DFT results

When TaScO4 (P-4m2, no. 115) (lattice parameters set to YTaO4 values) is calculated with HSEsol, the calculated min. direct gap is 4.074 eV. We ran HSE06@PBE on BiTeCl (P63mc, no. 186) ((0001) in-plane biaxial strain of +1.5%) and found that its calculated min. direct gap is 1.576 eV. In experiments on BiTeCl (P63mc), the band gap is 0.77 eV (an absorption edge that doping may raise slightly, at 5 K, by infrared transmission, on thin flakes). We ran HSE06@PBE on rock-salt CsI and found that its calculated min. direct gap is 4.812 eV. Experimentally, CsI (Pm-3m) has a band gap of 6.2 eV. When SiSn (P3m1) is calculated with GW (G0W0@PBE), the calculated min. direct gap is 0.583 eV.